Computed values

YSiGeTaO8 (I-4, no. 82) was studied in PBEsol, where its static dielectric constant κ equals 19.5.
Cd2SnGeO6 (R3, no. 146) was studied in PBEsol (remark: doubtful), where its static dielectric constant κ equals 25.4.
Within PBEsol, alpha-quartz GeO2 (P3221) is found to have a static dielectric constant κ of 6.4. Experiment gives GeO2 (P42/mnm) a static permittivity of 14.5 (single crystal, in the basal plane, infrared reflectance).
spinel CdIn2O4 (Fd-3m) was studied in PBEsol (remark: doubtful), where its static dielectric constant κ equals 11.1.
orthorhombic barium dichloride was studied in PBEsol, where its static dielectric constant κ equals 10.4. In the lab, BaCl2 (Pnma) shows a static permittivity of 9.81 (298 K).
Within PBEsol, zinc-blende gallium mononitride (F-43m, no. 216) is found to have a static dielectric constant κ of 10.5. Experimentally, it has a static permittivity of 9.4 (zincblende, 300 K).
Within PBEsol, Al4Sb3P (P-43m, no. 215) (remark: doubtful) is found to have a static dielectric constant κ of 13.1.
Within PBE, yttrium monoaluminate (R32, no. 155) is found to have a static dielectric constant κ of 18.9. Measurements on YAlO3 (Pnma) find a static permittivity of 16 (300 K, at 10 GHz).